First-principles data

antifluorite Na₂O / HSE06 hybrid DFT / V/N: 14 A^3/atom; vs lab value: volume = 14.25 Å³/atom (diffraction)
trigonal Sc₃Bi₂S (scandium bismuth sulfide) (P3̄m1) / r2SCAN meta-GGA / V/N: 24 A^3/atom
tetragonal LaCoSb₂ (lanthanum cobalt antimonide) (P4/nmm) / r²SCAN+rVV10 / V/N: 24 A^3/atom
tetragonal CuCd₂GaSe₄ (copper cadmium gallium selenide) (I4̄2m) / r²SCAN+rVV10 / V/N: 25 A^3/atom
orthorhombic HfMoSi (hafnium molybdenum silicide) (Pnma) / r2SCAN meta-GGA / V/N: 16 A^3/atom
cubic InTe₃ (indium telluride) (Im3̄) / r2SCAN meta-GGA / V/N: 39 A^3/atom
rhombohedral AgNO₃ (R3̄c) / HSE06 hybrid DFT / V/N: 14 A^3/atom; vs lab value: AgNO3 (Pbca): volume = 12.97 Å³/atom (diffraction)
alpha-Ti₃AlC₂ / r2SCAN meta-GGA / V/N: 13 A^3/atom
orthorhombic Y₂IrGe (yttrium iridium germanide) (Amm2) / r2SCAN meta-GGA / V/N: 22 A^3/atom
Sc4SbTe3 (P63/mmc) / r²SCAN+rVV10 / V/N: 25 A^3/atom
trigonal Sr₄FeRh₂O₉ (strontium iron rhodium oxide) (P321) / r2SCAN meta-GGA / V/N: 13 A^3/atom
monoclinic ScZr₅N₆ (scandium zirconium nitride) (C2/m) / r2SCAN meta-GGA / V/N: 12 A^3/atom
rhombohedral HgP (mercury phosphide) (R3̄m) / r2SCAN meta-GGA / V/N: 24 A^3/atom
orthorhombic HfTi₃N (hafnium titanium nitride) (Pmn2₁) / r2SCAN meta-GGA / V/N: 16 A^3/atom
trigonal Sr₂₄Hf₅ZrO₃₆ (strontium hafnium zirconium oxide) (P3̄) / r²SCAN0 / V/N: 15 A^3/atom
orthorhombic In₂Ti₂O₇ (indium titanium oxide) (Pnma), spin-paired calculation / r2SCAN meta-GGA / V/N: 11 A^3/atom